Computed values

C<sub>2</sub>SiTa (Cm), Ge substituting for C (site 5 of 8), 1 out of 24 by r2SCAN → DOS within ~0.4 eV of E<sub>F</sub> 0.331 states/eV per atom
Ag<sub>8</sub>GaZn<sub>2</sub> (C2/m), (001) slab, 12.2 Å thick layer by PBEsol → surface formation energy 1.24 J/m²
Cu<sub>2</sub>O<sub>5</sub>S (C2/m) by r2SCAN → lattice parameter along the a axis 9.363 Å, unit cell dimension b 6.277 Å, lattice parameter c 7.671 Å, interaxial angle β in the conventional cell 122.4 degrees; vs expt.: a = 9.355, b = 6.312, c = 7.628 Å (monoclinic dolerophanite, C2/m setting, x-ray diffraction, on the paper's own axes)
MnSeO4 (Cmcm) by r2SCAN → net magnetic moment μ 0.83 μB per atom
Ag2ZnSnS4 (I-4), Ge substituting for Sn, 1 in 4 by PBEsol → substitution energy E<sub>sub</sub> 0.08 eV
cadmium diarsenide (I4<sub>1</sub>22), Ni substituting for Cd, 1 out of 8 by LAK → computed largest spacing between adjacent energy levels near the Fermi level 0.260 eV, computed electronic gap between occupied and empty levels 0.223 eV; vs expt.: undoped CdAs2 (tetragonal, I4122): band gap 1.0 eV
monoclinic europium(II) iodide, S substituting for I (4-fold site), 1 out of 16 by r2SCAN → net magnetic moment of the simulation cell (spin only) 55 μB, largest local spin magnetic moment μ<sub>spin</sub> 6.909 μB
HgMg<sub>2</sub>Se<sub>3</sub> (Cc) by PBEsol → θ<sub>D</sub>^el 191.0 K
In<sub>9</sub>Rh<sub>2</sub> (P2<sub>1</sub>/c), (001) slab, 4.8 Å thick layer by PBEsol → surface formation energy 0.95 J/m²
Ge<sub>3</sub>HfLa (P6<sub>3</sub>/mmc), neutral He at an interstitial site, 30-atom supercell by r2SCAN → DOS within ~0.4 eV of E<sub>F</sub> 0.235 states/eV per atom
Au<sub>5</sub>Hf (C2/m) by r2SCAN → lattice parameter along the a axis 9.252 Å, unit cell dimension b 3.954 Å, lattice parameter c 6.178 Å, crystal density 17.85 g/cm3, mean nearest-neighbour (NN) spacing 2.861 Å, interaxial angle β in the conventional cell 106.8 degrees
CrO<sub>5</sub>P (Cc), Mo substituting for Cr, 1 out of 4 by r²SCAN+rVV10 (remark: doubtful: it includes the strain energy of another functional's geometry) → substitution energy E<sub>sub</sub> -1.24 eV